Within GGA-PBEsol, a (001)-oriented Co2CuAl surface (#15) (film thickness 6.2 Å) is found to have a calculated band gap of 0.00 eV.

Substitutional P on the S site in 2H-MoSSe (#186) (+1.5% biaxial strain in the (0001) plane, 1/8 doping) was studied in PET-OMat-S+D3(BJ) (machine-learned potential), where its substitution energy equals 1.48 eV.

FeAlF5 (#71) was studied in GGA-PBE, where its lattice constant a equals 3.616 Å, its lattice constant b equals 6.314 Å, its lattice constant c equals 7.525 Å, its density equals 3.438 g/cm³, its mean distance to the nearest neighbour equals 1.841 Å and its shortest distance between two atoms equals 1.808 Å. Measurements on it find a = 3.557, b = 6.203, c = 7.429 Å (diffraction, on the paper's own axes).

Within RPBE, the (110) surface of FeRu (P4/mmm) (3.6 Å film) (remark: doubtful) is found to have a work function of 4.61 eV.

ordered In0.4Al0.6As (#160) was studied in GGA-PBEsol, where its volume equals 24.9 Å³ per atom.

A neutral Ti vacancy in TiMoS2Te2 (P3m1) (24-atom cell) was studied in rev-vdW-DF2, where its mean outward shift of the defect site's first shell of neighbours equals 0.005 Å and its largest shift of a host atom equals 0.146 Å.

ordered Ga1.5Al0.5O3 (#8) was studied in HSE06@PBE, where its calculated widest gap near the Fermi level equals 4.501 eV and its calculated gap between filled and empty levels equals 4.501 eV. When Ga1.5Al0.5O3 (alloy, monoclinic beta, C2/m) is measured, the band gap is 5.15 eV (film, XPS energy loss onset).

Within HSE06@PBE, phenacite-type Ge3N4 is found to have a calculated smallest direct gap of 3.272 eV.